optB88-vdW run on InCu3Mg2 (#65) finished: near-Fermi-level density of states (DOS, window half-width ≈ 0.2 eV) = 0.224 states/eV per atom
optPBE-vdW run on IrTi2Mg (#225) finished: near-Fermi-level density of states (DOS, window half-width ≈ 0.2 eV) = 1.109 states/eV per atom, mean magnitude of the group velocity on the Fermi surface = 1.976 10⁵ m/s, Voigt–Reuss–Hill shear modulus = 35.12 GPa, polycrystalline Young's modulus (Hill) = 97.40 GPa, C11 = 176.6 GPa, C12 = 126.9 GPa
GGA-PBEsol run on ScSbSe (#129), +3% uniaxial strain along [001] finished: near-Fermi-level density of states (DOS, window half-width ≈ 0.2 eV) = 0.403 states/eV per atom, strain energy = 6.775 meV/atom, uniaxial tensile stress (negative in compression) = 2.947 GPa
r2SCAN+SOC run on AuPdCaP2 (#119) finished: near-Fermi-level density of states (DOS, window half-width ≈ 0.2 eV) = 0.238 states/eV per atom
optB88-vdW run on TiNbVBi (I4/mmm), -1% biaxial strain in the (100) plane finished: near-Fermi-level density of states (DOS, window half-width ≈ 0.2 eV) = 0.841 states/eV per atom
LAK run on Pd3PtGe2Si2 (#38), on the lattice of PtNi3Ge2Si2 finished: near-Fermi-level density of states (DOS, window half-width ≈ 0.2 eV) = 0.186 states/eV per atom
optB86b-vdW run on Ga2InNSb2 (Imm2) finished: near-Fermi-level density of states (DOS, window half-width ≈ 0.2 eV) = 0.094 states/eV per atom
WC run on Nb3TaC2As2 (#156) finished: near-Fermi-level density of states (DOS, window half-width ≈ 0.2 eV) = 0.349 states/eV per atom
vdW-DF-C09 run on Ir2Nb (#63) finished: near-Fermi-level density of states (DOS, window half-width ≈ 0.2 eV) = 0.763 states/eV per atom
LAK run on Nb3MoRu2 (Cmmm), +1.5% biaxial strain in the (001) plane finished: near-Fermi-level density of states (DOS, window half-width ≈ 0.2 eV) = 0.616 states/eV per atom
GGA-PBEsol run on NiRuV (#187) finished: near-Fermi-level density of states (DOS, window half-width ≈ 0.2 eV) = 0.998 states/eV per atom, mean magnitude of the group velocity on the Fermi surface = 2.850 10⁵ m/s, Voigt–Reuss–Hill shear modulus = 87.34 GPa, polycrystalline Young's modulus (Hill) = 235.8 GPa, C11 = 421.6 GPa, C12 = 159.6 GPa
HSE run on Fe4Al3 (I4/mmm), +1.5% uniaxial strain along [001] finished: near-Fermi-level density of states (DOS, window half-width ≈ 0.2 eV) = 0.263 states/eV per atom, degree of spin polarisation around E_F = -19.09 %, highest spin moment of any atom = 3.017 Bohr magnetons, strain energy = 1.212 meV/atom, uniaxial tensile stress (negative in compression) = 1.658 GPa
HSE run on SnGe2 (#58) finished: near-Fermi-level density of states (DOS, window half-width ≈ 0.2 eV) = 0.304 states/eV per atom
DFT-LDA run on CaRh2O6 (P-31m) finished: near-Fermi-level density of states (DOS, window half-width ≈ 0.2 eV) = 1.062 states/eV per atom, highest spin moment of any atom = 0.000 Bohr magnetons
r²SCAN run on HfSe (#187) finished: near-Fermi-level density of states (DOS, window half-width ≈ 0.2 eV) = 0.069 states/eV per atom, Voigt–Reuss–Hill shear modulus = 84.26 GPa, polycrystalline Young's modulus (Hill) = 210.3 GPa, C11 = 208.5 GPa, C12 = 87.80 GPa, C13 = 102.9 GPa
SCAN run on SnHf3 (#194) finished: near-Fermi-level density of states (DOS, window half-width ≈ 0.2 eV) = 0.738 states/eV per atom
AM05 run on Cu2Be (#139) finished: near-Fermi-level density of states (DOS, window half-width ≈ 0.2 eV) = 0.259 states/eV per atom, direction-averaged ω_p = 8.564 eV, bare in-plane plasma frequency ω_p,ab = 8.934 eV, Drude plasma frequency for light polarized along c = 7.772 eV, orientationally averaged ρλ figure of merit = 7.158 10⁻¹⁶ Ω m², basal-plane resistivity scaling figure of merit (ρ_0λ) = 6.565 10⁻¹⁶ Ω m²
HSE run on Y4PNS2 (P2/m) finished: near-Fermi-level density of states (DOS, window half-width ≈ 0.2 eV) = 0.252 states/eV per atom
SCAN+rVV10 run on SnCuNi2 (#139), +2% biaxial strain in the (001) plane finished: near-Fermi-level density of states (DOS, window half-width ≈ 0.2 eV) = 0.570 states/eV per atom, mean magnitude of the group velocity on the Fermi surface = 5.256 10⁵ m/s, strain energy = 1.758 meV/atom, average of the two in-plane principal stresses (tension taken as positive) = 0.128 GPa
r²SCAN run on In2B2P3As (#115) finished: near-Fermi-level density of states (DOS, window half-width ≈ 0.2 eV) = 0.095 states/eV per atom
GGA-PBEsol run on Rh2La2Sb (#71) finished: near-Fermi-level density of states (DOS, window half-width ≈ 0.2 eV) = 0.531 states/eV per atom, Voigt–Reuss–Hill shear modulus = 25.75 GPa, polycrystalline Young's modulus (Hill) = 71.34 GPa, direction-averaged ω_p = 3.352 eV, orientationally averaged ρλ figure of merit = 20.45 10⁻¹⁶ Ω m², ν_VRH = 0.385
r²SCAN run on Pt3Rh (#221) (remark: doubtful) finished: near-Fermi-level density of states (DOS, window half-width ≈ 0.2 eV) = 1.743 states/eV per atom, mean magnitude of the group velocity on the Fermi surface = 3.190 10⁵ m/s
OFR2 run on W4NbTa3 (#65) finished: near-Fermi-level density of states (DOS, window half-width ≈ 0.2 eV) = 0.784 states/eV per atom
r²SCAN run on Si2CGe (#115), -1.5% uniaxial strain along [100] finished: near-Fermi-level density of states (DOS, window half-width ≈ 0.2 eV) = 0.060 states/eV per atom, strain energy = 2.405 meV/atom, uniaxial tensile stress (negative in compression) = -3.159 GPa
HSE run on ZnCu2CdBa (#119) finished: near-Fermi-level density of states (DOS, window half-width ≈ 0.2 eV) = 0.405 states/eV per atom
DFT-LDA run on Ru2MoW3 (#65), on the lattice of Nb3MoRu2 finished: near-Fermi-level density of states (DOS, window half-width ≈ 0.2 eV) = 0.970 states/eV per atom
PBEsol+D3 run on AgSb2 (#164), on the lattice of CdSb2 finished: near-Fermi-level density of states (DOS, window half-width ≈ 0.2 eV) = 0.460 states/eV per atom, mean magnitude of the group velocity on the Fermi surface = 8.532 10⁵ m/s
r²SCAN run on Ti3Mo3PtAl (R3) finished: near-Fermi-level density of states (DOS, window half-width ≈ 0.2 eV) = 0.872 states/eV per atom
DFT-LDA run on fcc silver, -1.5% biaxial strain in the (111) plane finished: near-Fermi-level density of states (DOS, window half-width ≈ 0.2 eV) = 0.266 states/eV per atom, mean magnitude of the group velocity on the Fermi surface = 14.10 10⁵ m/s, direction-averaged ω_p = 9.116 eV, bare in-plane plasma frequency ω_p,ab = 9.144 eV, Drude plasma frequency for light polarized along c = 9.060 eV, orientationally averaged ρλ figure of merit = 8.469 10⁻¹⁶ Ω m²; vs experiment: unstrained Ag (Fm-3m): plasma energy = 9.01 eV (Drude fit by eye to infrared optical constants), plasma energy = 8.81 eV, plasma energy = 9.1 eV (Drude, interband term separate)
BLYP run on Al2Ga2N3P (#8) finished: near-Fermi-level density of states (DOS, window half-width ≈ 0.2 eV) = 0.031 states/eV per atom
DFT-LDA run on Mg2Cu6B (Fm-3m) finished: near-Fermi-level density of states (DOS, window half-width ≈ 0.2 eV) = 0.254 states/eV per atom
r²SCAN run on ZnFe6Ge (#123), +1.6% biaxial strain in the (001) plane, other dimensions held finished: near-Fermi-level density of states (DOS, window half-width ≈ 0.2 eV) = 0.475 states/eV per atom, degree of spin polarisation around E_F = -31.62 %, highest spin moment of any atom = 2.727 Bohr magnetons, strain energy = 6.773 meV/atom, average of the two in-plane principal stresses (tension taken as positive) = 5.126 GPa